HSE06+BSE predicts that Ba2CaMoO6 in C2/m has a lowest direct exciton binding energy of 1.101 eV and an energy of the first bright exciton of 3.104 eV.
HSE06+D3 predicts that SnGeSSe3 in P3m1 (+1.6% biaxial strain in the (0001) plane) has a calculated direct gap Eg,dir of 1.138 eV, an E_strained − E_unstrained of 5.410 meV per atom and a ⟨σ∥⟩ (tension positive) of 2.213 GPa.
PBEsol gives Rh3Co in Pm-3m (uniaxially strained by -1.5% along [110]) an average DOS within approximately ±0.2 eV of the Fermi level of 1.537 states/eV per atom, an average Fermi velocity of 3.344 10⁵ m/s, an electron spin polarization in an energy window around EF of 4.69 %, a highest spin moment of any atom of 1.739 μB, a magnetocrystalline anisotropy per atom (positive favours an easy axis over an easy plane) of 0.007 meV per atom and a MAE per unit volume (positive for easy-axis anisotropy) of 0.084 MJ/m³.
r2SCAN predicts that Ca2Ni2Cu in Immm (remark: without LO-TO splitting) has a highest-frequency Γ mode without LO–TO splitting of 226 1/cm.
r2SCAN predicts that Pt2Si in P63/mmc has an average DOS within approximately ±0.2 eV of the Fermi level of 0.352 states/eV per atom.
PBEsol predicts that Rb2TeCl4I2 in I4/m (on the lattice of Cs2TeCl4I2) has a calculated band-gap energy of 1.93 eV.
r2SCAN gives K3NbO2SeS in Cm an atomic volume of 28.2 Å^3/atom.
PBEsol predicts that Ti2FeCu in P4/mmm has an average DOS within approximately ±0.2 eV of the Fermi level of 0.971 states/eV per atom, an average Fermi velocity of 2.390 10⁵ m/s, a Voigt–Reuss–Hill shear modulus of 50.11 GPa, a Hill-averaged Young's modulus of 137.1 GPa, a stiffness matrix element C11 of 258.3 GPa and a stiffness matrix element C12 of 131.5 GPa.
HSE06 gives Hf4GaS8 in F-43m (fixed Ti4GaS8 cell) a K0 of 123 GPa.
LDA predicts that ZnIn4P4Se in R3m has a directionally averaged hole effective mass (harmonic mean) of 0.132 m₀.
AM05 predicts that Rb3TaTe4 in I-43m has an atomic volume of 43.3 Å^3/atom.
PET-MAD-S 1.6+D3(BJ) (machine-learned potential) gives PS3F in Pc a Voigt–Reuss–Hill shear modulus of 3.40 GPa, a Hill-averaged Young's modulus of 9.21 GPa and a Voigt-Reuss-Hill Poisson ratio ν_VRH of 0.355.
LDA predicts that Ba4Hf3S10 in I4/mmm (strained +1.2% in shear between [100] and [001]) has a calculated direct gap Eg,dir of 0.770 eV.
PET-OMat-S (machine-learned potential) predicts that orthorhombic FeB4 ((001) in-plane biaxial strain of +1.5%) has an atomic volume of 7.3 Å^3/atom. Experiment gives unstrained FeB4 (Pnnm) a volume of 7.28 Å³/atom (diffraction).
PBEsol+SOC predicts that TaMn2Ga in P4/mmm (+1.2% biaxial strain in the (001) plane) has an average DOS within approximately ±0.2 eV of the Fermi level of 0.697 states/eV per atom, a highest spin moment of any atom of 1.208 μB and a highest atom-resolved orbital moment mL in absolute value of 0.038 μB.
HSE06 gives theta-Al2O3 (uniaxially strained by +1.2% along [100]) an atomic volume of 9.4 Å^3/atom. Experimentally, unstrained Al2O3 (C2/m) has a volume of 9.37 Å³/atom (diffraction).